DFT (r2SCAN) predicts that tetragonal thorium iron cobalt silicide (ThFeCo4Si3) (P4/mmm) has a calculated VBM–CBM gap of 0.00 eV.

DD-r²SCANH with spin-orbit coupling predicts that MgSb2O6 (P42/mnm) has a calculated VBM–CBM gap of 4.49 eV. As measured, MgSb2O6 (P42/mnm) has an optical gap of 4.05 eV (the middle of three measurements from 3.86 to 4.3 eV, at an unstated temperature).

r²SCAN+rVV10 gives monoclinic sodium tin selenide (NaSn2Se3) (C2/m) a calculated VBM–CBM gap of 0.00 eV.

HSEsol predicts that smithsonite (ZnCO3) has a calculated VBM–CBM gap of 5.81 eV.

HSEsol predicts that monoclinic AgAlSeS (Cc) has a calculated VBM–CBM gap of 2.61 eV.

r²SCANh predicts that Pb24HfTi7O40 (P1) has a calculated VBM–CBM gap of 3.61 eV.

DFT (r2SCAN) predicts that tetragonal Sr5In3 intermetallic (I4/mcm) has a calculated VBM–CBM gap of 0.00 eV.

hybrid DFT (HSE06) gives rhombohedral Ba2PBr (R-3m) a calculated VBM–CBM gap of 1.95 eV.